Calculated properties

According to r²SCAN, Ni substituting for Si in orthorhombic MgSiN2 (space group Pna21) (1 in 8) (remark: doubtful) has a calculated widest gap in the density of states around EF of 2.245 eV and a calculated E_gap (HOMO-LUMO) of 0.032 eV. Measurements on undoped MgSiN2 (wurtzite-type superstructure, orthorhombic, Pna21) find a band gap of 5.6 eV (powder, X-ray absorption and emission spectroscopy).
According to r²SCAN+D3(BJ), neutral H_i in W3TaS3Se5 (space group #156) (cell size N_atoms = 36) has a largest atomic shift in the host crystal of 0.035 Å.